Calculated properties

Crystal & Space group & Case & Method & Remark & Result & observed \\
\hline
LuOsSi3 & I4mm & - & optB86b-vdW & - & density of states within about 0.2 eV of the Fermi level 0.371 states/eV per atom & - \\
ZrTi2O6 & Cm & - & DD-RSH-CAM & - & calculated band gap 5.92 eV & - \\
Bi$_2$OS$_2$ & No. 129 & -3% (110) biaxial strain & HSE06+D3 & without LO-TO splitting & highest zone-center phonon frequency 511 cm⁻¹ & - \\
Be4SeO3 & P-43m & - & LDA & doubtful & hole mass (harmonic mean over directions) 0.742 m_e & - \\
ZnGe$_3$O$_4$ & No. 25 & - & MS-PBEl & - & mean electron effective mass 0.67 electron masses & - \\
CsH$_2$SI & No. 51 & at the lattice parameters of RbH$_2$SI & mBEEF & - & calculated smallest direct gap 4.491 eV & - \\
TiSn$_3$S$_6$Te$_2$ & No. 156 & ε_[11$\bar{2}$0] = -3%, uniaxial & r2SCAN+D3(BJ) & - & volume 23.9 Å³ per atom & - \\
ordered Zr$_{0.5}$Ti$_{1.5}$N & No. 38 & - & SevenNet-0 (machine-learned potential) & without LO-TO splitting & highest zone-center phonon frequency 532 cm⁻¹ & - \\
MgMoSe$_4$ & No. 15 & -3% (010) biaxial strain & rVV10 & - & lowest optical phonon at the zone centre (negative if imaginary) -43.98 cm⁻¹ & - \\
ZrO2 & P42/nmc & at 20 GPa & rigid-ion Morse (force field) & doubtful & volume 10.4 Å³ per atom & ZrO2 (P42/nmc) at ambient pressure: volume 11.16 Å³/atom (diffraction) \\
ScFe & No. 221 & - & vdW-DF2 & - & density of states within about 0.4 eV of the Fermi level 1.411 states/eV per atom; spin polarisation near the Fermi level -63.10 %; largest spin moment on one atom 0.970 μB & - \\
NaGaO2 & R-3m & +3% biaxial strain in the (0001) plane, other dimensions held & PET-OMat-S (machine-learned potential) & without LO-TO splitting & highest zone-center phonon frequency 506 cm⁻¹ & - \\
orthorhombic Zr$_3$N$_4$ & - & - & PET-MAD-S 1.6+D3(BJ) (machine-learned potential) & - & lowest optical phonon at the zone centre (negative if imaginary) 61.96 cm⁻¹ & - \\
ordered Cd$_{0.5}$Zn$_{0.5}$Se$_{0.5}$Te$_{0.5}$ & No. 24 & under 8 GPa & HSE06 & without LO-TO splitting & highest zone-center phonon frequency 248 cm⁻¹ & - \\
Zr$_2$SiSb$_3$ & No. 115 & - & PBEsol & - & resistivity at 300 K 25.6 μΩ cm & - \\
Hf$_2$ZrAlC$_4$ & No. 47 & - & PET-OMAD-S (machine-learned potential) & - & bulk modulus 220 GPa & - \\
ThSe$_2$Cl$_2$ & No. 12 & - & optB86b-vdW & - & calculated smallest direct gap 1.143 eV & - \\
Cu$_3$PSSe$_3$ & No. 8 & - & evGW@r2SCAN & - & calculated smallest direct gap 0.824 eV & - \\
MgNiPdAl & No. 139 & - & TM & - & formation energy -0.55 eV per atom & - \\
ordered In$_{0.8}$Al$_{0.2}$As & No. 119 & - & PET-OMat-S (machine-learned potential) & - & elastic constant C44 36.59 GPa; Poisson's ratio (Hill average) 0.272; Vickers hardness (empirical estimate) 4.182 GPa; longitudinal speed of sound in a polycrystal 4.185 km/s; transverse speed of sound in a polycrystal 2.341 km/s; elastic Debye temperature 254.6 K & - \\
W$_3$Zn$_2$CdIn$_6$ & No. 69 & - & HSE06 & - & volume 18.4 Å³ per atom & - \\
GePtO$_4$ & No. 109 & - & PBEsol & - & hole mass (harmonic mean over directions) 1.785 m_e & - \\
ordered Ba$_{0.5}$Sr$_{0.5}$Ga$_2$O$_4$ & No. 162 & - & r2SCAN+D3(BJ)-ATM & - & calculated band gap 3.52 eV & - \\
Ga$_4$N$_3$P & No. 8 & - & r2SCAN+D3(BJ)-ATM & - & volume 13.3 Å³ per atom & - \\